First-principles data

We ran PBEsol on Ta5SbAs3 (Cm, no. 8) and found that its a-axis length is 13.97 Å, its lattice constant b is 3.405 Å, its unit-cell edge length c is 9.717 Å, its mass per unit volume is 12.45 g/cm³, its mean nearest-neighbour distance is 2.655 Å and its cell angle beta (conventional cell) is 133.8 deg.
We ran PBE on GaIn4Sb5 (Cm, no. 8) ((001) in-plane biaxial strain of +1.2%) and found that its a-axis length is 15.54 Å, its lattice constant b is 4.702 Å, its unit-cell edge length c is 11.32 Å, its mass per unit volume is 5.301 g/cm³, its mean nearest-neighbour distance is 2.815 Å and its smallest first-neighbour distance of indium is 2.871 Å.
When Ti2HfN2O (I4mm, no. 107) ((001) in-plane biaxial strain of -1.5%) is calculated with LDA, the a-axis length is 3.002 Å, the unit-cell edge length c is 12.98 Å, the mass per unit volume is 9.035 g/cm³, the mean nearest-neighbour distance is 2.074 Å, the smallest first-neighbour distance of oxygen is 2.130 Å and the largest O–ligand distance in the first coordination shell is 2.244 Å.
When SnCd2Se2Te (P3m1, no. 156) (under an applied pressure of 1.5 GPa) is calculated with PBE, the a-axis length is 4.180 Å, the unit-cell edge length c is 10.17 Å, the mass per unit volume is 6.786 g/cm³ and the mean nearest-neighbour distance is 2.907 Å.
When Mo2TiWTe8 (Pmm2, no. 25) is calculated with rev-vdW-DF2, the a-axis length is 3.568 Å, the lattice constant b is 13.82 Å, the unit-cell edge length c is 6.217 Å, the mass per unit volume is 7.825 g/cm³, the mean nearest-neighbour distance is 2.738 Å and the smallest first-neighbour distance of titanium is 2.745 Å.
When CSi2N4 (P21/m, no. 11) (uniaxial [010] strain of +1%) is calculated with PBEsol, the a-axis length is 7.188 Å, the lattice constant b is 2.784 Å, the unit-cell edge length c is 7.272 Å, the mass per unit volume is 3.250 g/cm³, the mean nearest-neighbour distance is 1.580 Å and the smallest first-neighbour distance of silicon is 1.712 Å.
We ran PBEsol on Cs3BrI2 (P4/mmm, no. 123) and found that its a-axis length is 4.423 Å, its unit-cell edge length c is 13.30 Å, its mass per unit volume is 4.675 g/cm³ and its mean nearest-neighbour distance is 3.811 Å.
When PdNiLi4As4 (C2/m, no. 12) ((001) in-plane biaxial strain of -0.5%) is calculated with PBEsol, the a-axis length is 12.52 Å, the lattice constant b is 5.338 Å, the unit-cell edge length c is 5.063 Å, the mass per unit volume is 4.836 g/cm³, the mean nearest-neighbour distance is 2.510 Å and the smallest first-neighbour distance of nickel is 2.367 Å.
We ran PBE on InScCdO4 (R3m, no. 160) (uniaxial [0001] strain of +1.5%) and found that its a-axis length is 3.475 Å, its unit-cell edge length c is 28.62 Å, its mass per unit volume is 5.596 g/cm³, its mean nearest-neighbour distance is 2.141 Å, its smallest first-neighbour distance of cadmium is 2.212 Å and its largest Cd–ligand distance in the first coordination shell is 2.212 Å.
We ran PBE on InGaPSb (Pmm2) (+2.4% biaxial strain in the (100) plane) and found that its a-axis length is 4.196 Å, its lattice constant b is 4.420 Å, its unit-cell edge length c is 6.271 Å, its mass per unit volume is 4.816 g/cm³, its mean nearest-neighbour distance is 2.586 Å and its smallest first-neighbour distance of antimony is 2.705 Å.
When ZnIn4SiN6 (Cm) is calculated with PBE, the a-axis length is 5.913 Å, the lattice constant b is 10.30 Å, the unit-cell edge length c is 5.531 Å, the mass per unit volume is 6.281 g/cm³, the mean nearest-neighbour distance is 1.960 Å and the cell angle beta (conventional cell) is 90.05 deg.
We ran PBEsol on WSiC2 (R3m, no. 160) (uniaxial [0001] strain of +1.5%) and found that its a-axis length is 3.080 Å, its unit-cell edge length c is 17.00 Å, its mass per unit volume is 8.420 g/cm³, its mean nearest-neighbour distance is 1.934 Å, its smallest first-neighbour distance of tungsten is 2.028 Å and its largest W–ligand distance in the first coordination shell is 2.149 Å.
When AlInZn3O6 (R3m, no. 160) ((0001) in-plane biaxial strain of -3%) is calculated with PBEsol, the a-axis length is 3.156 Å, the unit-cell edge length c is 42.43 Å, the mass per unit volume is 5.908 g/cm³, the mean nearest-neighbour distance is 1.941 Å, the smallest first-neighbour distance of zinc is 1.954 Å and the largest Zn–ligand distance in the first coordination shell is 1.965 Å.
When rock-salt GeTe (Fm-3m) (at 4 GPa) is calculated with PBEsol, the a-axis length is 5.785 Å, the mass per unit volume is 6.868 g/cm³, the mean nearest-neighbour distance is 2.893 Å and the mean Ge-site bond distance (CN = 6) is 2.893 Å. In experiments on GeTe (cubic rock-salt, Fm-3m) at ambient pressure, a = 6 Å. In experiments on GeTe (cubic, Fm-3m) at ambient pressure, the density is 6.16 g/cm³ (298 K).
We ran r2SCAN on Cd2SeTe (R-3m, no. 166) and found that its a-axis length is 4.151 Å, its unit-cell edge length c is 20.53 Å, its mass per unit volume is 7.017 g/cm³, its mean nearest-neighbour distance is 2.913 Å and its shortest Cd nearest-neighbor distance is 2.880 Å.
We ran PBE on CoIr (P63/mmc, no. 194) ((0001) in-plane biaxial strain of +2.4%) (remark: not the ground state) and found that its a-axis length is 2.732 Å, its unit-cell edge length c is 8.293 Å, its mass per unit volume is 15.56 g/cm³, its mean nearest-neighbour distance is 2.605 Å, its smallest first-neighbour distance of iridium is 2.605 Å and its largest Ir–ligand distance in the first coordination shell is 2.732 Å.
We ran PBEsol on Ni4YB (P6/mmm, no. 191) and found that its a-axis length is 4.915 Å, its unit-cell edge length c is 6.868 Å, its mass per unit volume is 7.731 g/cm³, its mean nearest-neighbour distance is 2.228 Å, its smallest first-neighbour distance of yttrium is 2.838 Å and its largest Y–ligand distance in the first coordination shell is 3.434 Å.
When cubic RbPbBr3 (Pm-3m) (at 6 GPa) is calculated with PBE, the a-axis length is 5.597 Å, the mass per unit volume is 5.041 g/cm³, the mean nearest-neighbour distance is 3.030 Å, the smallest first-neighbour distance of rubidium is 3.958 Å, the largest Rb–ligand distance in the first coordination shell is 3.958 Å and the volumetric change is -18.18 %.
When TiHfO4 (Cm, no. 8) ((010) in-plane biaxial strain of +2%) is calculated with r2SCAN, the a-axis length is 12.99 Å, the lattice constant b is 3.804 Å, the unit-cell edge length c is 6.882 Å, the mass per unit volume is 5.936 g/cm³, the mean nearest-neighbour distance is 1.912 Å and the smallest first-neighbour distance of oxygen is 1.747 Å. Measurements on unstrained TiHfO4 (Pbcn) find a density of 7.21 g/cm³.
We ran PBE on Sc4InN5 (R-3m) (+1.6% biaxial strain in the (0001) plane) and found that its a-axis length is 3.283 Å, its unit-cell edge length c is 38.99 Å, its mass per unit volume is 4.994 g/cm³, its mean nearest-neighbour distance is 2.287 Å, its smallest first-neighbour distance of indium is 2.346 Å and its largest In–ligand distance in the first coordination shell is 2.346 Å.
We ran r2SCAN on GaIn2As2Sb (Cm, no. 8) ((100) in-plane biaxial strain of -0.8%) and found that its a-axis length is 14.37 Å, its lattice constant b is 4.277 Å, its unit-cell edge length c is 6.068 Å, its mass per unit volume is 5.595 g/cm³, its mean nearest-neighbour distance is 2.558 Å and its smallest first-neighbour distance of arsenic is 2.452 Å.
When NiMnCl4 (Cmmm, no. 65) is calculated with PBE, the a-axis length is 8.237 Å, the lattice constant b is 8.340 Å, the unit-cell edge length c is 3.621 Å, the mass per unit volume is 3.410 g/cm³, the mean nearest-neighbour distance is 2.436 Å and the smallest first-neighbour distance of manganese is 2.474 Å.
When ZnGaS2Cl (P2/m) (at 4.5 GPa) is calculated with PBE, the a-axis length is 3.858 Å, the lattice constant b is 3.462 Å, the unit-cell edge length c is 7.348 Å, the mass per unit volume is 4.044 g/cm³, the mean nearest-neighbour distance is 2.371 Å and the smallest first-neighbour distance of chlorine is 2.592 Å.
We ran PBE on PbSiGe2 (R3m, no. 160) and found that its a-axis length is 4.227 Å, its unit-cell edge length c is 21.12 Å, its mass per unit volume is 5.802 g/cm³, its mean nearest-neighbour distance is 2.517 Å, its smallest first-neighbour distance of silicon is 2.418 Å and its largest Si–ligand distance in the first coordination shell is 2.545 Å.
We ran PBE+D3(BJ) on epsilon-InSe (P-6m2, no. 187) ((0001) in-plane biaxial strain of -1%) and found that its a-axis length is 3.984 Å, its unit-cell edge length c is 16.68 Å, its mass per unit volume is 5.614 g/cm³, its mean nearest-neighbour distance is 2.646 Å, its smallest first-neighbour distance of selenium is 2.646 Å and its largest Se–ligand distance in the first coordination shell is 2.647 Å. Experimentally, unstrained InSe (P-6m2) has a = 4.005, c = 16.64 Å (X-ray diffraction). Experimentally, unstrained InSe (phase not stated) has a density of 5.55 g/cm³.
We ran PBE on Ti3NbO8 (C2/m, no. 12) and found that its a-axis length is 9.413 Å, its lattice constant b is 5.986 Å, its unit-cell edge length c is 4.706 Å, its mass per unit volume is 4.566 g/cm³, its mean nearest-neighbour distance is 1.984 Å and its cell angle beta (conventional cell) is 90.48 deg.
We ran PBE on RuZrSr2O6 (C2/m, no. 12) (uniaxial [001] strain of -0.8%) and found that its a-axis length is 9.883 Å, its lattice constant b is 5.741 Å, its unit-cell edge length c is 5.713 Å, its mass per unit volume is 5.808 g/cm³, its mean nearest-neighbour distance is 2.120 Å and its smallest first-neighbour distance of oxygen is 1.997 Å.
When Nb2SrBa3O9 (P63/mmc, no. 194) (under an applied pressure of 6 GPa) is calculated with PBE, the a-axis length is 5.959 Å, the unit-cell edge length c is 15.58 Å, the mass per unit volume is 5.750 g/cm³, the mean nearest-neighbour distance is 2.148 Å, the smallest first-neighbour distance of barium is 2.742 Å and the largest Ba–ligand distance in the first coordination shell is 2.997 Å. Experiment gives Nb2SrBa3O9 (P63/mmc) at ambient pressure a = 6.064, c = 15.38 Å (diffraction).
We ran PBEsol on In4Ag3Sb (Pm, no. 6) and found that its a-axis length is 5.387 Å, its lattice constant b is 4.550 Å, its unit-cell edge length c is 7.335 Å, its mass per unit volume is 8.379 g/cm³, its mean nearest-neighbour distance is 2.866 Å and its cell angle beta (conventional cell) is 94.31 deg.
When 2H-InAs is calculated with PBEsol, the a-axis length is 4.298 Å, the unit-cell edge length c is 7.062 Å, the mass per unit volume is 5.576 g/cm³, the mean nearest-neighbour distance is 2.636 Å, the smallest first-neighbour distance of indium is 2.636 Å and the largest In–ligand distance in the first coordination shell is 2.644 Å. Experimentally, it has a = 4.274 Å (wurtzite). Experimentally, InAs (zincblende, F-43m) has a density of 5.7 g/cm³ (298 K).
When Rb5PI2 (P4/mmm, no. 123) is calculated with PBE+D3(BJ), the a-axis length is 6.091 Å, the unit-cell edge length c is 11.94 Å, the mass per unit volume is 2.669 g/cm³, the mean nearest-neighbour distance is 3.545 Å, the smallest first-neighbour distance of phosphorus is 3.754 Å and the largest P–ligand distance in the first coordination shell is 3.754 Å.
When Pb5C4Ge (R3m) (at 6 GPa) is calculated with LDA, the a-axis length is 3.715 Å, the unit-cell edge length c is 47.62 Å, the mass per unit volume is 10.12 g/cm³, the mean nearest-neighbour distance is 2.272 Å, the smallest first-neighbour distance of carbon is 2.211 Å and the largest C–ligand distance in the first coordination shell is 2.267 Å.